Simulation summary

compound & space group & experiment & functional & remark & enthalpy of formation [eV atom⁻¹] \\
\hline
Fe$_3$Co$_4$PtNi$_4$ & Pmm2, No. 25 & - & PBEsol & - & -0.1 \\
NiCoIrAl$_3$ & P4mm, No. 99 & - & PBEsol & - & -0.7 \\
Sc2InBN4 & P2/m & - & LDA & - & -1.3 \\
Na6BiAs & P4/mmm & - & PBE & - & -0.4 \\
ZrMoSe$_2$Te$_2$ & Cm, No. 8 & - & PBEsol & doubtful: it includes the strain energy of another functional's geometry & -0.7 \\
SnSi$_7$C$_8$ & R3m, No. 160 & - & PBE & - & -0.1 \\
In$_2$RuFeO$_6$ & R3, No. 146 & - & PBEsol & - & -1.3 \\
Ga$_2$NP & P3m1, No. 156 & - & PBE & - & -0.2 \\
PtCdIn8 & C222 & - & SevenNet-l3i5 (machine-learned potential) & - & -0.1 \\
W$_2$MoReS$_8$ & P3m1, No. 156 & - & SevenNet-l3i5 (machine-learned potential) & doubtful: it includes the strain energy of another functional's geometry & -0.7 \\
rock-salt lutetium monosulfide & - & formation enthalpy -416.6 kJ/mol (powder, 298 K, Knudsen effusion mass spectrometry with Gibbs-Duhem integration) & PBE & - & -1.9 \\
MgGe$_2$Sn$_3$O$_6$ & P4mm, No. 99 & - & r²SCAN & doubtful: it includes the strain energy of another functional's geometry & -1.5 \\
SnC & Fm-3m & - & SevenNet-l3i5 (machine-learned potential) & - & 1.2 \\
In$_2$AlP$_3$ & I$\bar{4}$m2, No. 119 & - & PET-OMAD-S (machine-learned potential) & - & -0.3 \\
Li$_2$ZnNb$_2$O$_7$ & I4/mmm, No. 139 & - & MACE-MPA-0 (machine-learned potential) & - & -2.2 \\
IrPd2NiSi4 & Pm & - & LDA & - & -0.7 \\
BaCa & Pm$\bar{3}$m, No. 221 & - & PBEsol & - & 0.0 \\
Mn$_5$B$_2$Si & I4/mcm, No. 140 & - & PBEsol & - & -0.5 \\
AuCuSn$_2$ & P$\bar{3}$m1, No. 164 & - & MS2 & doubtful: it includes the strain energy of another functional's geometry & -0.2 \\
SrTiRu$_2$Si$_2$ & P4mm, No. 99 & - & MACE-MPA-0 (machine-learned potential) & - & -0.5 \\
Ca2SbF & P4/mmm & - & PBEsol & - & -2.1 \\
GaAl$_5$As$_6$ & Pmm2, No. 25 & - & SCAN & doubtful: it includes the strain energy of another functional's geometry & -0.6 \\
Ga$_4$N$_3$As & P3m1, No. 156 & - & r²SCAN & - & -0.3 \\
zinc-blende SiGe & F-43m & - & optB88-vdW & - & 0.0 \\
IrAgCdSn & P2$_1$, No. 4 & - & PET-OMAD-S (machine-learned potential) & - & 0.0 \\
SrHfCl$_2$ & P$\bar{3}$m1, No. 164 & - & PET-MAD-S 1.6 (machine-learned potential) & - & -1.0 \\
PbTi$_2$SnO$_6$ & P4/mmm, No. 123 & - & PBEsol & - & -2.4 \\
In4GaAlN6 & Cm & - & LDA & - & -0.6 \\
PrPtNiGa$_2$ & P2$_1$/c, No. 14 & - & PBE & - & -0.7 \\
RbAgCl2 & P-3m1 & - & r²SCAN & doubtful: it includes the strain energy of another functional's geometry & -1.4 \\
GaAlAsSb & P3m1, No. 156 & - & rSCAN & - & -0.3 \\
CuZn$_2$O$_3$ & C2, No. 5 & - & PBE & doubtful & -1.1 \\